Simulation summary

| crystal | symmetry | system | functional | remark | result | observed |
|---|---|---|---|---|---|---|
| Cd2PbTe3 | #9 | - | HISS+SOC | - | mean electron mass 0.68 electron masses | - |
| Na2RbKS2 | #99 | - | DFT (PBEsol) | - | bulk modulus 25 GPa | - |
| MgLi2Cl4 | #65 | - | r2SCAN+D3(BJ) | - | hole mass (harmonic mean over directions) 1.358 m_e | - |
| Y3SeS2 | #164 | - | DFT (r2SCAN) | - | lattice constant a 3.963 Å; lattice constant c 9.712 Å; density 5.152 g/cm³; mean distance to the nearest neighbour 2.774 Å | - |
| GaAl3Cd4As4O4 | #1 | with the lattice vectors of Mg4Al3GaAs4O4 | HLE16 | - | mean electronic relative permittivity 6.570; long-wavelength refractive index (mean over directions) 2.563 | - |
| Zn3BeSeTe3 | #25 | - | DFT (PBEsol) | without LO-TO splitting | top optical phonon 458 cm⁻¹ | - |
| BAl3PSb3 | R3m | - | DFT (LDA) | - | theoretical band gap 0.00 eV | - |
| SiBr4 | #121 | P = 2 GPa | PET-OMAD-S+D3(BJ) (machine-learned potential) | - | lowest optical phonon at the zone centre (negative if imaginary) 66.52 cm⁻¹ | - |
| GaAl2N3 | I-4m2 | +1.6% uniaxial strain along [100] | vdW-DF3-opt2 | - | theoretical smallest direct gap 3.126 eV | GaAl2N3 (alloy, P63mc): band gap = 4.87 eV (film, optical transmittance and reflectance) |
| AlSb | - | -1% (111) biaxial strain | GLLB-SC | - | theoretical band gap 1.94 eV | unstrained AlSb (cubic, F-43m): band gap = 1.62 eV (298 K) |
| Au4Si | #121 | - | vdW-DF3-opt1 | - | volume 17.9 Å³ per atom | - |
| SnSrK2S4 | #121 | - | QSGW | - | theoretical smallest direct gap 4.657 eV | - |
| Mo3TiZr2N6 | #149 | - | DFT (PBEsol) | - | volume 10.4 Å³ per atom | - |
| MoB3 | #12 | - | DFT (PBEsol) | - | lowest optical phonon at the zone centre (negative if imaginary) 203.9 cm⁻¹ | - |
| InCuS2 | #31 | - | DFT (r2SCAN) | - | density 4.718 g/cm³; mean distance to the nearest neighbour 2.342 Å; lattice constant a 3.949 Å; lattice constant b 7.855 Å; lattice constant c 5.503 Å; mean distance from the Cu site to its 4 nearest neighbours 2.316 Å | InCuS2 (chalcopyrite, I-42d): density = 4.75 g/cm³ |
| Cd2Pd2MgBa | #164 | with the lattice vectors of BaMgPd2Zn2 | AM05 | - | density of states within about 0.2 eV of the Fermi level 0.380 states/eV per atom | - |